Simulation summary

[GFN1-xTB (tight binding)] Mo3S4SeTe (No. 8), pressure: 4 GPa: volume = 17.5 Å³/atom
[DFT-r2SCAN] Sc2Ru3Ir (No. 166): lattice constant a = 5.095 Å, lattice constant c = 13.01 Å, density = 9.968 g/cm³, mean distance to the nearest neighbour = 2.710 Å, mean distance from Ru to its 6 nearest neighbours = 2.572 Å
[DFT-HSE06] TiNi2Al (No. 139): density of states within about 0.4 eV of the Fermi level = 0.554 states/eV per atom
[DFT-r2SCAN] Ta2Al3In (No. 69): volume = 22.1 Å³/atom
[HISS] Mg5S4Te (No. 119): theoretical smallest direct gap = 3.228 eV, hole mass (harmonic mean over directions) = 0.580 m_e
[PET-OMat-S (machine-learned potential)] Ti2ZnAl3 (No. 65): lowest optical phonon at the zone centre (negative if imaginary) = 147.4 cm⁻¹
[SOGGA] K2CdCl2Br2 (I4/mmm): shear modulus (Hill average) = 8.23 GPa, Young's modulus (Hill average) = 21.86 GPa, elastic constant C11 = 43.88 GPa, elastic constant C12 = 9.58 GPa, elastic constant C13 = 12.19 GPa
[r²SCAN+rVV10] Nb3Fe3Ni3InGa2 (No. 44): volume = 13.6 Å³/atom
[LDA (VWN)] YCoAl2 (No. 63): density of states within about 0.2 eV of the Fermi level = 0.777 states/eV per atom
[DFT-r2SCAN] NaH (R3m) (remark: without LO-TO splitting): highest zone-center phonon frequency = 963 cm-1; vs observed: NaH (Fm-3m): highest zone-centre phonon 500.3 cm⁻¹ (powder, zone-centre TO phonon)
[r²SCAN+D3(BJ)] Ti2Nb2SeS (No. 74): density of states within about 0.4 eV of the Fermi level = 0.590 states/eV per atom, highest zone-centre vibration of the computed cell = 334.4 cm⁻¹, energy of mixing from TiNbSe and TiNbS in the P4/nmm structure = 6.948 meV/atom
[DFT-HSE06] Ag3In2 (No. 164): density of states within about 0.2 eV of the Fermi level = 0.232 states/eV per atom
[MACE-MPA-0+D3(BJ) (machine-learned potential)] gadolinium orthovanadate (No. 125), uniaxial strain ∥ [110]: -3%: lowest optical phonon at the zone centre (negative if imaginary) = 48.61 cm⁻¹
[vdW-DF-C09] Ca2IrH5 (No. 107): lowest optical phonon at the zone centre (negative if imaginary) = 158.7 cm⁻¹
[DFT-PBEsol] Tl2YbCl4 (No. 139): volume = 30.9 Å³/atom
[HISS] MgInZr8Ag2 (No. 139): density of states within about 0.4 eV of the Fermi level = 0.491 states/eV per atom
[DFT-HSE06] SrCaS2 (No. 166), +3% biaxial strain parallel to (10-10): theoretical smallest direct gap = 4.080 eV
[MACE-MPA-0 (machine-learned potential)] CsKCl2 (R-3m) (remark: doubtful: it relaxed to a cell whose proportions differ from the given one's by over 8%): volume = 59.1 Å³/atom
[DFT-PBEsol] HfRuVN3 (Imm2): volume = 10.5 Å³/atom
[r²SCAN+rVV10] MgMoSe4 (C2/c), +3% biaxial strain in the (010) plane, other dimensions held: mean distance to the nearest neighbour = 2.457 Å, shortest distance from Mo to its first shell of neighbours = 2.302 Å, longest distance from Mo to its first shell of neighbours = 2.803 Å
[DFT-r2SCAN] ZrAl2Ge (No. 139): density = 5.237 g/cm³, mean distance to the nearest neighbour = 2.747 Å, lattice constant a = 3.885 Å, lattice constant c = 9.152 Å, mean distance from the Ge site to its 12 nearest neighbours = 2.917 Å
[SevenNet-0 (machine-learned potential)] Nd6IrO12 (No. 148): elastic constant C44 = 46.64 GPa, Poisson's ratio (Hill average) = 0.325, longitudinal speed of sound in a polycrystal = 5.006 km/s, transverse speed of sound in a polycrystal = 2.552 km/s, elastic Debye temperature = 341.6 K
[r²SCAN+D3(BJ)] TiRhSi (P63/mmc): formation energy = -0.95 eV/atom
[DFT-PBEsol] GaAl4As4Sb (No. 44): bulk modulus = 67 GPa